crystal, symmetry, method, V/N [Å³/atom], lab value
S1 Zn1, P6222, r²SCAN+rVV10, 17.5, "S1 Zn1 (8-layer polytype, P63mc): volume 19.71 Å³/atom (diffraction)"